{"compound": "BaNiRuAs2", "space_group": "I-4m2", "method": "DFT-r2SCAN", "atomic volume [Å3/atom]": 21}
{"compound": "Tl2PbI2Br2", "space_group": "I4/mmm", "method": "r2SCAN+rVV10", "atomic volume [Å3/atom]": 41}
{"compound": "Na2Ca3NpS6", "space_group": "C2/m", "method": "DFT-r2SCAN", "atomic volume [Å3/atom]": 23}
{"compound": "Ba2CuSe2I2", "space_group": "I4/mmm", "method": "r2SCAN+rVV10", "atomic volume [Å3/atom]": 32}
{"compound": "Rb5CeO4", "space_group": "Cmmm", "method": "r2SCAN+rVV10", "atomic volume [Å3/atom]": 29}
{"compound": "Na2Sr3US6", "space_group": "C2/m", "method": "r2SCAN+rVV10", "atomic volume [Å3/atom]": 25}
{"compound": "Ba3Pd3Zn8", "space_group": "Immm", "method": "DFT-r2SCAN", "atomic volume [Å3/atom]": 22}
{"compound": "Rb2SrZn3F12", "space_group": "R-3m", "method": "DFT-r2SCAN", "atomic volume [Å3/atom]": 15}
{"compound": "CaAgAs", "space_group": "P6_3/mmc", "method": "DFT-r2SCAN", "atomic volume [Å3/atom]": 22, "expt.": "CaAgAs (P-62m): volume = 21.32 Å³/atom (diffraction)"}
{"compound": "HfNiAs", "space_group": "P-6m2", "method": "DFT-r2SCAN", "atomic volume [Å3/atom]": 16}
{"compound": "Mn2Si", "space_group": "P-62m", "method": "DFT-r2SCAN", "atomic volume [Å3/atom]": 13}
{"compound": "CuIrF6", "space_group": "C2/c", "method": "r2SCAN+U", "atomic volume [Å3/atom]": 12}
{"compound": "Ca2PtO4", "space_group": "Pbca", "method": "DFT-r2SCAN", "atomic volume [Å3/atom]": 13}
{"compound": "LaPtCuGe2", "space_group": "I-4m2", "method": "DFT-r2SCAN", "atomic volume [Å3/atom]": 19}
{"compound": "MgPtZn11", "space_group": "C2/m", "method": "DFT-r2SCAN", "atomic volume [Å3/atom]": 15}
{"compound": "Na3Np2TaN6", "space_group": "C2/m", "method": "DFT-r2SCAN", "atomic volume [Å3/atom]": 14}